Calculated properties

compound & symmetry & system & experimental value & functional & remark & result \\
\hline
WPt5 & P-62m & at 3 GPa & - & hybrid DFT (HSE06) & - & computed energy band gap 0.00 eV \\
D019 Fe3Sn & P63/mmc & - & volume = 13.98 Å³/atom (diffraction) & SCAN+rVV10 & - & cell volume per atom 13.9 Å^3/atom \\
tetragonal NiPdZn5 & P4/mmm & - & - & DFT (PBEsol) & - & bulk elastic modulus 123 GPa \\
Ti2SnN & R-3m & on the lattice of Ti2GeN & - & PET-OMAD-S (machine-learned potential) & - & lowest ω_opt(Γ) (< 0 if imaginary) 118.0 cm⁻¹ \\
AgAl2AsSe2 & I-4m2 & - & - & DFT (r2SCAN) & without LO-TO splitting & ω_max(Γ) 405 cm⁻¹ \\
cubic Sr3BaO4 & Pm-3m & - & - & DFT (r2SCAN) & without LO-TO splitting & ω_max(Γ) 304 cm⁻¹ \\
trigonal AsSeCl & P3m1 & -1.5% biaxial strain in the (0001) plane & - & r²SCAN+D4 & - & E(ε) − E(0) 3.964 meV/atom; avg. in-plane stress (+ = tension) -1.717 GPa \\
In2AsSb & P3m1 & - & - & hybrid DFT (HSE06) & - & heat of formation -0.26 eV per atom \\
tetragonal VAg & P4/nmm & - & - & hybrid DFT (HSE06) & doubtful & mean magnitude of the group velocity on the Fermi surface 4.132 10⁵ m/s \\
tetragonal Y4Ir2AgAuC2 & I4/mmm & - & - & DFT (r2SCAN) & - & heat of formation -0.75 eV per atom \\
rhombohedral NiCrF6 & R-3 & - & - & PBEsol+SOC & not the ground state & DOS within ~0.2 eV of E_F 0.842 states/eV per atom; max. atomic spin moment m_s 2.076 μ_B; largest single-atom μ_orb (magnitude) 0.147 μ_B \\
Hf2PbC MAX phase & - & - & a = 3.358 Å (powder) & DFT (r2SCAN) & - & length of lattice vector a 3.370 Å; c-axis length 14.59 Å; density 13.33 g/cm^3; mean distance to the closest neighbouring atom 2.495 Å; d_min(C–first shell) 2.282 Å; largest C–ligand distance in the first coordination shell 2.282 Å \\
orthorhombic YAgS2 & P212121 & on the lattice of YAgSe2 & - & hybrid DFT (HSE06) & doubtful; without LO-TO splitting & ω_max(Γ) 323 cm⁻¹ \\
orthorhombic Cs2Ca2Br5Cl & Amm2 & - & - & GW (G0W0 from r²SCAN) & - & computed energy band gap 7.73 eV \\
TlGa3Al2P6 & P3m1 & - & - & DFT (PBEsol) & - & CBM effective mass 0.18 m₀ \\
Ti2TaVC4 & R-3m & - & - & DFT (PBEsol) & - & heat of formation -0.79 eV per atom \\
cubic Re2CoGa & F-43m & on the lattice of Mn2CoGa & - & DFT (r2SCAN) & - & magnetization M 0.46 Bohr magnetons per atom \\
orthorhombic W2IrNi & Pmmm & on the lattice of W2IrPt & - & DFT (PBEsol) & - & DOS within ~0.2 eV of E_F 0.798 states/eV per atom; mean magnitude of the group velocity on the Fermi surface 3.465 10⁵ m/s; directionally averaged bare plasma frequency 5.456 eV; product of resistivity and electron mean free path, averaged over directions 8.886 10⁻¹⁶ Ω m² \\
tetragonal In2SnS & I-42d & +2.25% uniaxial strain along [110] & - & DFT (r2SCAN) & - & lowest ω_opt(Γ) (< 0 if imaginary) 43.06 cm⁻¹ \\
monoclinic LiCdAlS3 & Cm & - & - & hybrid DFT (HSE06) & - & ⟨d⟩ from the Li site to its 4 NNs 2.422 Å \\
tetragonal YSi2TaSe8 & I-4m2 & - & - & DD-r²SCANH & - & computed minimum direct energy gap 1.240 eV \\
tetragonal Sc2NiAg & P4/mmm & - & - & DFT (r2SCAN) & - & DOS within ~0.2 eV of E_F 0.721 states/eV per atom; mean magnitude of the group velocity on the Fermi surface 4.736 10⁵ m/s \\
monoclinic RbAgSeTe2 & C2/c & - & - & vdW-DF3-opt2 & doubtful: it includes the strain energy of another functional's geometry & heat of formation -0.37 eV per atom \\
orthorhombic MgZr3 & Pmm2 & - & - & DFT (PBEsol) & - & lowest ω_opt(Γ) (< 0 if imaginary) 61.26 cm⁻¹; total EPC strength λ 0.800; electronic MFP λ_e (T = 300 K) 1.835 nm \\
cubic PdCuIn2 & Fm-3m & - & - & DFT (r2SCAN) & - & computed energy band gap 0.00 eV \\
ZrWS3Te & P3m1 & - & - & r²SCAN+rVV10 & - & lowest ω_opt(Γ) (< 0 if imaginary) 21.35 cm⁻¹ \\
orthorhombic Nb4C3N & Fmm2 & - & - & MACE-MPA-0 (machine-learned potential) & - & heat of formation -0.39 eV per atom \\
tetragonal LaAgIn5 & P4/mmm & - & - & DFT-LDA & - & heat of formation -0.34 eV per atom \\
V2AlC MAX phase & P63/mmc & - & resistivity = 25 μΩ cm (211 MAX phase, 300 K) & DFT (PBEsol) & - & ab-plane electron-phonon resistivity at 300 K 12.22 μΩ cm; c-axis electron-phonon resistivity at 300 K 47.63 μΩ cm; total EPC strength λ 0.258; electronic MFP λ_e (T = 300 K) 8.126 nm \\
monoclinic Li2SiSe3 & Cc & - & - & TASK & doubtful & directionally averaged hole effective mass (harmonic mean) 1.873 m₀ \\
Au2MgSiS4 & Pmn21 & - & - & DFT (r2SCAN) & - & heat of formation -0.65 eV per atom \\
Ca2PI & P-3m1 & - & - & DFT-LDA & - & computed energy band gap 1.28 eV \\